Formula & Space group & System & Method & Result & measured \\
\hline
VSn & P6/mmm & - & DFT-r2SCAN & lattice constant a 5.439 Å; lattice constant c 4.623 Å; density 7.136 g/cm³; mean distance to the nearest neighbour 2.744 Å; shortest distance from V to its first shell of neighbours 2.720 Å; longest distance from V to its first shell of neighbours 2.794 Å & - \\
Pt$_{5}$Ti$_{2}$Al$_{7}$ & Cmmm, #65 & - & BEEF-vdW & density of states within about 0.4 eV of the Fermi level 0.470 states/eV per atom & - \\
InSbS$_{2}$ & R3m, #160 & - & DFT-HSE06 & calculated band gap 0.74 eV & - \\
ScGaNb2O8 & P-1 & - & CHGNet 0.3.0+D3(BJ) (machine-learned potential) & volume 11.3 Å³ per atom & - \\
PdNi6Au2In3 & P3m1 & - & PET-OMat-S (machine-learned potential) & lowest optical phonon at the zone centre (negative if imaginary) 33.86 cm⁻¹ & - \\
TaSi & Cmmm, #65 & - & DFT-r2SCAN & lattice constant a 3.551 Å; lattice constant b 4.672 Å; lattice constant c 3.757 Å; density 11.14 g/cm³; mean distance to the nearest neighbour 2.585 Å & - \\
Mg$_{3}$BN$_{3}$ & P4/mmm, #123 & - & sX-LDA & calculated smallest direct gap 0.919 eV & - \\
kesterite-type Cu$_{2}$ZnSnSe$_{4}$ & - & under +1.5% shear between [100] and [001] & DFT-r2SCAN & mean distance to the nearest neighbour 2.439 Å; shortest distance from Zn to its first shell of neighbours 2.458 Å; longest distance from Zn to its first shell of neighbours 2.468 Å & - \\
YOs$_{2}$Ge$_{2}$ & I4/mmm, #139 & - & DFT-PBEsol & elastic constant C33 247.9 GPa; elastic constant C44 67.16 GPa; Poisson's ratio (Hill average) 0.325; longitudinal speed of sound in a polycrystal 4.622 km/s; transverse speed of sound in a polycrystal 2.354 km/s; elastic Debye temperature 302.9 K & - \\
ScIn2Ga2N5 & R3m & - & DFT-PBEsol & energy of formation -0.53 eV per atom & - \\
SnReS$_{4}$ & C2/m, #12 & - & DFT-HSE06 & density of states within about 0.2 eV of the Fermi level 0.134 states/eV per atom; spin polarisation near the Fermi level 51.10 %; largest spin moment on one atom 2.026 μB & - \\
YSc4N5 & I4/m & - & DFT-r2SCAN & energy of formation -2.13 eV per atom & - \\
Ta$_{4}$Rh & I4/m, #87 & - & DFT-r2SCAN & volume 17.1 Å³ per atom & - \\
LaZnGe & P63/mmc & - & DFT-PBEsol & elastic constant C33 113.8 GPa; elastic constant C44 59.44 GPa; Poisson's ratio (Hill average) 0.209; longitudinal speed of sound in a polycrystal 4.772 km/s; transverse speed of sound in a polycrystal 2.894 km/s; elastic Debye temperature 338.1 K & - \\
Ti5Sn & Cmmm & - & r²SCAN+SOC & volume 17.8 Å³ per atom & - \\
NaMnO$_{2}$ & P$\bar{1}$, #2 & - & DFT-r2SCAN & calculated band gap 1.84 eV & - \\
C$_{4}$H$_{3}$OsO$_{4}$P & Cc, #9 & - & HSE06+D3 & calculated band gap 4.22 eV & - \\
Ni$_{3}$CuInBi & P$\bar{6}$m2, #187 & - & DFT (LDA) & calculated band gap 0.00 eV & - \\
anti-ThCr2Si2-type Gd$_{2}$BiO$_{2}$ & - & (001) in-plane biaxial strain of -2% & HSE12s & volume 20.3 Å³ per atom & - \\
LuLi$_{4}$ & I4/m, #87 & - & BEEF-vdW & energy of formation 0.10 eV per atom & - \\
Hf$_{2}$ZrNbO$_{8}$ & C2/m, #12 & - & DFT-PBEsol & energy of formation -3.30 eV per atom & - \\
La4MoSbSe2 & P2/m & - & DFT-PBEsol & bulk modulus 60 GPa & - \\
Mn$_{2}$AlB$_{2}$ MAB phase & - & (100) in-plane biaxial strain of +1.2% & DFT (LDA) & density of states within about 0.2 eV of the Fermi level 0.551 states/eV per atom; spin polarisation near the Fermi level 35.92 %; largest spin moment on one atom 0.482 μB & unstrained Mn2AlB2 (Cmmm): ordered moment = 0.71 μB (for Mn, 1.6 K, neutron powder diffraction) \\
Ca2ZrPbO6 & P21/c & - & DFT-PBEsol & energy of formation -2.61 eV per atom & - \\